DFT results

PBE+D2 predicts that TiRu3O8 (Immm, orthorhombic) (-0.8% biaxial strain in the (001) plane) has a density of states within about 0.4 eV of the Fermi level of 0.641 states/eV per atom.
PET-OMat-S (machine-learned potential) predicts that SnGe2SeTe2 (P-3m1) (remark: without LO-TO splitting) has a highest zone-center phonon frequency of 153 cm-1.
r2SCAN+rVV10 gives PdNi3Si4 (Pm, monoclinic) a volume of 13 Å³/atom.
PBEsol gives Cd5S2SeTe2 (R3m) (+2% biaxial strain in the (0001) plane, other dimensions held) a calculated band gap of 0.0 eV.
PET-OMat-S (machine-learned potential) gives HfZr2Zn (Fm-3m, cubic) an elastic constant C11 of 81.31 GPa, an elastic constant C12 of 94.29 GPa and an elastic constant C44 of 65.56 GPa.
PBEsol predicts that GaVS4 (Cmcm) (-1.6% biaxial strain in the (001) plane) has a lattice constant a of 6.720 Å, a lattice constant b of 9.854 Å, a lattice constant c of 7.153 Å, a density of 3.490 g/cm³, a mean distance to the nearest neighbour of 2.177 Å and a shortest distance from V to its first shell of neighbours of 2.079 Å.
LDA predicts that CoNi2Ru (Cmmm, orthorhombic) has a net magnetic moment of 0.7 μB/atom.
PBEsol predicts that Ta4NbC5 (P-6m2, hexagonal) has a density of 12.86 g/cm³, a mean distance to the nearest neighbour of 2.254 Å, a lattice constant a of 3.025 Å, a lattice constant c of 14.29 Å and a mean distance from the C site to its 6 nearest neighbours of 2.256 Å.
PBE predicts that BaSrAl8 (Cmmm, orthorhombic) (+0.8% uniaxial strain along [100]) has a lattice constant a of 6.438 Å, a lattice constant b of 11.27 Å, a lattice constant c of 6.376 Å, a density of 3.164 g/cm³, a mean distance to the nearest neighbour of 2.837 Å and a shortest distance from Sr to its first shell of neighbours of 3.454 Å.
PBEsol predicts that Fe (Fm-3m, cubic) (remark: doubtful) has a bulk modulus of 316 GPa. As measured, Fe (α, Im-3m) has a bulk modulus of 168 GPa (300 K).
PBEsol predicts that CoAl4 (I4/mmm, tetragonal) has a density of 3.872 g/cm³, a mean distance to the nearest neighbour of 2.569 Å, a lattice constant a of 2.754 Å, a lattice constant c of 18.86 Å and a mean distance from the Co site to its 12 nearest neighbours of 2.548 Å.
PBEsol predicts that Sn2Si7C (P1, triclinic) (+2.4% biaxial strain in the (001) plane) (remark: doubtful: it relaxed to a cell whose proportions differ from the given one's by over 8%) has a volume of 21 Å³/atom.
r2SCAN gives Zn2SSe (Cm, monoclinic) a formation energy of -0.9 eV/atom.
GFN1-xTB (tight binding) predicts that B2NP (Cm) (-1.5% biaxial strain in the (001) plane) has a volume of 9 Å³/atom.
PBE0 gives SiO2 (P6222) a calculated smallest direct gap of 8.365 eV. As measured, SiO2 (P42/mnm) has an optical gap of 8.75 eV (single crystal, 290 K, optical absorption threshold).
rigid-ion Morse (force field) predicts that MgZn3O4 (Pm, monoclinic) (at 2 GPa) has a volume of 12 Å³/atom.